{"compound": "monoclinic iron sulfarsenide (FeAsS)", "space_group": "No. 14", "measured": "bulk modulus 123 GPa (powder, synchrotron X-ray diffraction in a diamond anvil cell to 28.2 GPa)", "method": "DFT (r2SCAN)", "bulk modulus [GPa]": 152}